| Crystal | Space group | System | Functional | Remark | V/N [Å^3/atom] | expt. |
|---|---|---|---|---|---|---|
| LaMnSbO6 | P312, No. 149 | +1% (0001) biaxial strain | PET-OMat-S (machine-learned potential) | - | 13.7 | - |
| Hf2Zr2SSe7 | P3m1, No. 156 | -1.5% (0001) biaxial strain | r2SCAN+rVV10 | - | 24.5 | - |
| La2NiCu intermetallic | Amm2, No. 38 | - | DFT (r2SCAN) | - | 24.1 | - |
| magnesium cadmium oxide (MgCd3O4) | Cmmm, No. 65 | ordered, space group Cmmm | SevenNet-0 (machine-learned potential) | - | 12.8 | - |
| Au2Ag3NiIn2 | Amm2 | - | DFT (PBEsol) | - | 16.9 | - |
| MgSnBi2 | P4/mmm | - | MS-B86bl | - | 27.8 | - |
| β-Al2TiO5 | Cmcm | -2.4% biaxial strain in the (001) plane | DFT (PBEsol) | - | 9.9 | - |
| Be3Hg5S7Se | P3m1, No. 156 | - | DFT (r2SCAN) | - | 21.8 | - |
| SiCl2F3I | Cmce, No. 64 | - | HSE06+D3(BJ) | - | 22.7 | - |
| Ga6AsSb5 | R3, No. 146 | - | DFT (r2SCAN) | - | 27.8 | - |
| body-centered cubic columbium | - | - | ADP (force field) | - | 17.7 | volume 18.56 Å³/atom (diffraction) |
| molybdenum manganese telluride (MoMn3Te4) | P-43m, No. 215 | - | DFT (PBEsol) | doubtful | 24.9 | - |
| tantalum nickel silicide (TaNi6Si) | P4/mmm, No. 123 | - | DFT (r2SCAN) | - | 11.2 | - |
| strontium silicide (Sr2Si3) | Cmcm, No. 63 | -2.4% (001) biaxial strain | DFT (r2SCAN) | - | 23.9 | - |
| CoNiAl6 intermetallic | R3m, No. 160 | - | EAM (force field) | - | 15.3 | - |
| HfPdPb intermetallic | Pnma, No. 62 | - | PET-OMat-S (machine-learned potential) | - | 21.8 | - |
| lanthanum zirconium silver nitride (LaZrAgN) | Cmcm, No. 63 | +2% (100) biaxial strain | PET-MAD-S 1.6 (machine-learned potential) | - | 20.3 | - |
| ZrCoNiCu | Pmmm | - | DFT (PBEsol) | - | 12.8 | - |
| Y4PdAu2Zn intermetallic | R-3m, No. 166 | - | DFT (PBEsol) | - | 21.9 | - |
| Cd6SSeTe4 | Cm, No. 8 | - | DFT (PBEsol) | - | 31.9 | - |
| iron aluminum nitride (Fe3AlN4) | R3m, No. 160 | -1.2% (0001) biaxial strain | DFT (PBEsol) | - | 9.4 | - |
| VCr intermetallic | Imma, No. 74 | - | DFT-LDA | - | 11.6 | - |
| calcium thioaluminate | I422, No. 97 | - | MS2 | - | 21.9 | - |
| Ta7Co | Im-3m | - | vdW-DF-C09 | - | 16.7 | - |